Simulation summary

Task: estimate the HSE06 result for CaBaS4 [P2/c].
Answer: theoretical energy gap 2.82 eV

Task: estimate the TPSS result for Mn5Hg3S8 [P3m1] (remark: not the ground state; doubtful: it includes the strain energy of another functional's geometry).
Answer: formation energy from the elements -0.35 eV atom⁻¹

Task: estimate the PET-OMat-S (machine-learned potential) result for SrMgPdGe2 [I-4m2].
Answer: V/N 21.3 Å³/atom

Task: estimate the r2SCAN+SOC result for Ga7PSb6 [I-4m2].
Answer: V/N 27.5 Å³/atom

Task: estimate the r2SCAN+SOC result for Ca2Sb [P4/nmm].
Answer: electronic DOS in a window of about ±0.2 eV centered on the Fermi energy 0.971 states/eV per atom

Q: What does optB88-vdW give for potassium hexafluoroantimonate(V) [R-3]?
A: The formation energy from the elements is -2.70 eV atom⁻¹.

Task: estimate the r2SCAN+rVV10 result for GaCa3O [Pm-3m] (+1.6% biaxial strain in the (001) plane).
Answer: theoretical energy gap 0.00 eV

Task: estimate the r2SCAN result for Ta2Nb2TiN5 [P3m1].
Answer: electronic DOS in a window of about ±0.2 eV centered on the Fermi energy 0.273 states/eV per atom

Q: What does r2SCAN-L give for CaBaTe2 [P4/mmm]?
A: The V/N is 38.3 Å³/atom.

Task: estimate the PET-OMat-S (machine-learned potential) result for Ga2IrSc [Cmcm] (-3% uniaxial strain along [010]).
Answer: energy relative to the unstrained structure 5.670 meV per atom and uniaxial tensile stress (negative in compression) -3.488 GPa

Task: estimate the MACE-MPA-0 (machine-learned potential) result for In2PdAgAu2 [C2] (remark: doubtful: the cells may differ in a second way, such as a distortion that only some of them made, so their differences needn't come from the stated change).
Answer: formation energy from the elements -0.19 eV atom⁻¹

Q: What does HSE06 give for ZrHfSc4N4 [C2/m]?
A: The electronic DOS in a window of about ±0.4 eV centered on the Fermi energy is 0.371 states/eV per atom, the G_Hill is 114.8 GPa, the isotropic Young's modulus in the Voigt–Reuss–Hill (VRH) scheme is 280.7 GPa, the highest zone-center phonon frequency of the computed cell is 540.4 1/cm, the ΔE_mix vs. Immm Sc2ZrN2 and Immm Sc2HfN2 is -1.413 meV per atom and the ν_VRH is 0.223.

Task: estimate the HSE06 result for VIrNi [P63/mmc] (remark: without LO-TO splitting).
Answer: highest optical phonon frequency at Γ 276 1/cm

Task: estimate the HSE06 result for PbFCl-type lanthanum fluoroselenide [P4/nmm].
Answer: theoretical direct gap Eg,dir 2.019 eV
In experiments on it, the band gap is 2.2 eV.

Task: estimate the r2SCAN result for CuAsS [P-3m1] (-2.4% biaxial strain in the (10-10) plane).
Answer: c-axis length 9.200 Å, density 5.022 g/cm^3, mean nearest-neighbor separation 2.239 Å, minimum first-shell distance around S 2.147 Å, longest center-to-vertex distance in the S coordination polyhedron 2.255 Å and strain perpendicular to the (10-10) plane 2.700 %
In the lab, unstrained CuAsS (lautite, Pna21) shows a density of 4.878 g/cm³ (from X-ray cell).

Q: What does HSE06 give for AuAg3S2 [R32]?
A: The theoretical energy gap is 2.05 eV.

Task: estimate the N12 result for Be4Se3O [P-43m] (+2% uniaxial strain along [110], other dimensions held).
Answer: static εr 8.6

Q: What does WC give for KRbNaAs [F-43m]?
A: The formation energy from the elements is -0.18 eV atom⁻¹.

Task: estimate the PBEsol result for zinc metagermanate ilmenite (+2.4% biaxial strain in the (0001) plane, other dimensions held).
Answer: static εr 18.9

Q: What does r2SCAN-L give for HfLa2MgO6 [R-3]?
A: The theoretical energy gap is 4.50 eV.

Q: What does r2SCAN give for InKGe2O6 [C2/c]?
A: The theoretical energy gap is 3.26 eV.

Task: estimate the r2SCAN result for LuAgSeTe [R-3m].
Answer: V/N 26.4 Å³/atom

Task: estimate the PBEsol result for GaAlPSb [P3m1] (remark: doubtful: the gap is so narrow that the bands may be inverted).
Answer: orientationally averaged effective hole mass (harmonic average) 0.161 mₑ

Q: What does SevenNet-l3i5+D3(BJ) (machine-learned potential) give for orthorhombic silicon(IV) sulfide [Ibam]?
A: The V/N is 23.3 Å³/atom.
When it is measured, the volume is 24.65 Å³/atom (diffraction).